As measured, ZnGa2Se4 (I-4) has a band gap of 2.47 eV (powder, 295 K, diffuse reflectance). Within r2SCAN+D3(BJ), defect chalcopyrite ZnGa2Se4 [I-4] is found to have a computed min. direct gap of 2.107 eV. RbBa2AgBr6 [R3] was studied in MACE-MPA-0 (machine-learned potential) (remark: without LO-TO splitting), where its top zone-centre optical mode equals 127 cm-1. Within CHGNet 0.3.0 (machine-learned potential), NbVO₅ [P4/nmm] is found to have an atomic volume of 14.2 A^3/atom. AlB₂P₂Sb [P3m1] was studied in PBEsol+D3(BJ), where its atomic volume equals 16.2 A^3/atom. Ti₃Ir₂PtAl₃ [P6̄2m] was studied in SevenNet-l3i5 (machine-learned potential), where its C44 equals 43.67 GPa, its VRH Poisson's ratio equals 0.380, its polycrystalline longitudinal sound velocity equals 4.820 km s⁻¹, its transverse wave speed c_T in a polycrystalline solid equals 2.121 km s⁻¹ and its Debye temperature (elastic) equals 287.2 K. Within HSE06, MgGa₂Te₄ [I4̄] is found to have a computed min. direct gap of 2.342 eV. Within PET-OMAD-S (machine-learned potential), CdSnSTe [Pmm2] is found to have a G_VRH of 18.02 GPa, an isotropic Young's modulus in the Voigt–Reuss–Hill (VRH) scheme of 45.78 GPa, a VRH Poisson's ratio of 0.271, a polycrystalline longitudinal sound velocity of 3.094 km s⁻¹, a transverse wave speed c_T in a polycrystalline solid of 1.736 km s⁻¹ and a Debye temperature (elastic) of 191.4 K. Ti₄InC₂Se [P6̄m2] was studied in AM05, where its atomic volume equals 13.8 A^3/atom. Within PBEsol, BaSrGa₂Sn₂ [P4mm] is found to have a computed band-gap energy of 0.00 eV. Within r2SCAN, ScIr₃ [Pm3̄m] (at the lattice parameters of VIr₃) is found to have a mean nearest-neighbour (NN) spacing of 2.698 Å and an avg. NN distance at the Sc site (12 neighbors) of 2.698 Å. Within SCAN+rVV10, Sc₂InAlN₄ [P3m1] is found to have an atomic volume of 13.6 A^3/atom. Within r2SCAN, TiGeO₄ [P2/c] is found to have a calculated density of 5.272 g/cm^3, a mean nearest-neighbour (NN) spacing of 1.878 Å, a cell parameter a of 4.444 Å, a b-axis length of 5.400 Å, a c-axis lattice parameter of 4.843 Å and a lattice parameter β (conventional cell) of 91.12 deg. dimagnesium titanate [Pbam] was studied in HSE06, where its atomic volume equals 10.1 A^3/atom. Within r2SCAN, Rb₂PdAgF₆ [Fm3̄m] is found to have a computed band-gap energy of 0.00 eV. B₄NP₂As [Pm] was studied in r2SCAN (remark: doubtful), where its electron effective mass m* equals 0.50 mₑ. FeRuSi₈ [Cmmm] was studied in PBEsol, where its calculated density equals 4.313 g/cm^3, its mean nearest-neighbour (NN) spacing equals 2.312 Å, its cell parameter a equals 5.330 Å, its b-axis length equals 10.35 Å, its c-axis lattice parameter equals 5.325 Å and its avg. NN distance at the Ru site (8 neighbors) equals 2.394 Å. Sn2S5 [C2/m] was studied in PBEsol (remark: without LO-TO splitting), where its top zone-centre optical mode equals 409 cm-1. Within r2SCAN, Mg₄Au₄Cd₃Ga [P4̄3m] is found to have a calculated density of 8.258 g/cm^3, a mean nearest-neighbour (NN) spacing of 2.724 Å, a cell parameter a of 6.381 Å and an avg. NN distance at the Cd site (4 neighbors) of 2.805 Å. TaPd2Al [P4/mmm] was studied in MS0, where its mean density of states in a window of roughly ±0.2 eV centred on E_F equals 0.599 states/eV per atom and its ⟨v_F⟩ equals 5.390 10⁵ m/s. Measurements on unstrained InSb (zincblende, F-43m) find a highest zone-centre phonon of 179.6 cm⁻¹ (300 K, polarized micro-Raman). Within r2SCAN, zinc-blende indium(III) antimonide (+1% uniaxial deformation along [110]) (remark: without LO-TO splitting) is found to have a top zone-centre optical mode of 174 cm-1. NaInSnF6 [P312] (-0.5% biaxial strain in the (0001) plane) was studied in r2SCAN, where its strain-induced change in total energy equals 0.119 meV per atom and its ⟨σ_∥⟩ (tension positive) equals -0.211 GPa. When Bi2O2Se (I4/mmm) is measured, the volume is 18.49 Å³/atom (diffraction). bismuth oxyselenide [I4/mmm] was studied in r2SCAN, where its atomic volume equals 18.7 A^3/atom. MoWAl4 [Cmmm] was studied in PET-MAD-S 1.6 (machine-learned potential), where its atomic volume equals 15.0 A^3/atom. Within HISS, ScPtPd2 [P4/mmm] (at 15 GPa) is found to have a lowest zone-center optical phonon frequency (negative if imaginary) of 146.9 cm-1.